- MnS2 in #186: optPBE-vdW net magnetization 1.0 μB per atom
- CeGa in #63: TM net magnetization 0.5 μB per atom
- CsCl-type LaSb in #221: r²SCAN+rVV10 computed bandgap energy 0.0 eV [measured: LaSb (NaCl type, Fm-3m): band gap = 0 eV (a metal, no gap)]
- ordered In0.2Al0.8P0.2Sb0.8 in #82, under 0.5 GPa: HSE06 cell parameter a 9.591 Å, lattice constant c 6.076 Å, density ρ 4.402 g/cm³, mean distance to the closest neighbouring atom 2.543 Å, minimum distance from Al to its nearest neighbors 2.403 Å, longest Al–neighbour distance in the first coordination sphere 2.664 Å
- Fe3Pd5 in #65, magnetic ordering: ferromagnetic: LAK (remark: doubtful: it includes the strain energy of another functional's geometry) E_form -0.1 eV atom⁻¹
- MnFe4Pt3 in #6, -2% equibiaxial strain in (001): PBEsol longest Mn–neighbour distance in the first coordination sphere 2.788 Å, ε_⊥ (normal to the (001) plane) 1.453 %
- Cs2Cu2Cd2Se3S in Cm, +2.25% uniaxial strain along [100], other dimensions held: PBEsol directional harmonic mean hole mass ⟨1/m_h*⟩⁻¹ 1.206 m0, strain energy 1.529 meV atom⁻¹, axial stress under uniaxial loading (tensile positive) 0.762 GPa
- Pb2NbIrO6 in #225, in the Ba2NbIrO6 lattice: HLE17 (remark: doubtful) m_e* 0.39 m0
- C14H8N2 in P21, at 1.5 GPa: HSE06+D3(BJ) (remark: doubtful: the cell isn't fully relaxed) m_e* 2.01 m0
- stishovite (SiO2) in P42/mnm: SevenNet-0 (machine-learned potential) E_form -2.6 eV atom⁻¹ [measured: formation enthalpy = -874.4 kJ/mol (stishovite, 298 K)]
- Pt6Al8Si in R-3: SCAN+rVV10 N(E) within ~0.4 eV of E_F 0.175 states/eV per atom
- Ag2ZnSnS3Te in #8, +1.5% shear deformation between [100] and [010]: MN15 computed E_g^dir 2.310 eV
- AlBPSb in Pm: PBEsol spectral reflectance at 589 nm 39.41 %, refractive index n (λ = 589 nm) 4.269, optical constant k at λ = 589 nm 0.648, refractive index n (λ = 193 nm) 1.186, optical constant k at λ = 193 nm 2.716
- RbCdCl2Br in #123, uniaxial strain ε = -1% along [001]: HSE06 m_e* 0.24 m0
- SnBiSe2 in #11: PBEsol cell volume per atom 27 Å^3/atom
- FeP2S4 in C2/m: PBEsol mean P-site bond distance (CN = 6) 2.621 Å
- CaSeO3 in #14: PBEsol density ρ 3.955 g/cm³, mean distance to the closest neighbouring atom 1.847 Å, cell parameter a 6.365 Å, lattice parameter b 6.771 Å, lattice constant c 8.093 Å, ∠(a, c) of the conventional cell 126.5 deg
- Hf2CBi in #194: SevenNet-0 (machine-learned potential) E_form -0.7 eV atom⁻¹
- CaTiN2 in #59: PET-OMat-S (machine-learned potential) arithmetic mean of the Voigt and Reuss shear moduli 48.95 GPa, Young's modulus E in the Hill approximation 129.3 GPa, Poisson's ratio ν_H in the Hill approximation 0.321, longitudinal wave velocity of the polycrystalline aggregate 7.253 km s⁻¹, polycrystalline transverse sound velocity 3.723 km s⁻¹, elastic-constant Debye temperature T_D 519.7 K
- MgSnH6 in #149: PET-MAD-S 1.6 (machine-learned potential) lowest q = 0 optical phonon frequency ν_opt (minus sign if imaginary) 211.3 cm-1
- Zr2IrNiGe4 in #6, uniaxial strain ε = +1.5% along [001]: r2SCAN N(E) within ~0.2 eV of E_F 0.321 states/eV per atom, strain energy 1.574 meV atom⁻¹, axial stress under uniaxial loading (tensile positive) 1.929 GPa
- Ni2InCuSn4 in #164, in the Ni2PdCuSn4 lattice: PBEsol B_0 136 GPa
- CaLaPt2Si4 in #38: PET-OMat-S (machine-learned potential) lowest q = 0 optical phonon frequency ν_opt (minus sign if imaginary) 87.06 cm-1
- Hf2Zr2RuRh3 in #1: r2SCAN E_form -0.8 eV atom⁻¹
- CdTeO4 in #31: r2SCAN (remark: doubtful) directional harmonic mean hole mass ⟨1/m_h*⟩⁻¹ 2.114 m0
- NiGeO3 in Cmcm: PBEsol+DMFT computed bandgap energy 4.0 eV
- K5AgO2Se in #123, uniaxial strain ε = +1% along [001]: r2SCAN cell volume per atom 28 Å^3/atom
- ZnMn2CrO6 in #146, +1.5% equibiaxial strain in (0001): r2SCAN ε_⊥ (normal to the (0001) plane) -1.470 %
- B2 TiAu: PBEsol Fermi-surface average of v_F 2.729 10⁵ m/s, spin polarization around the Fermi energy 27.41 %, maximum local spin moment 0.609 μB [measured: TiAu (Pmma): ordered moment = 0.15 μB (for Ti, at 2 K, by neutron diffraction, on a polycrystal)]
- MnFe4 in #12, +3.6% equibiaxial strain in (001), other strain components zero: PBEsol net magnetization 1.9 μB per atom
- ordered V2CSn0.5Ge0.5 in #187: r2SCAN arithmetic mean of the Voigt and Reuss shear moduli 91.21 GPa, Young's modulus E in the Hill approximation 232.7 GPa, elastic stiffness coefficient c11 268.6 GPa, elastic stiffness coefficient c12 101.0 GPa, elastic stiffness coefficient c13 133.7 GPa, elastic stiffness coefficient c33 285.5 GPa
- SrBiCuS2Se in #63: r2SCAN m_e* 0.32 m0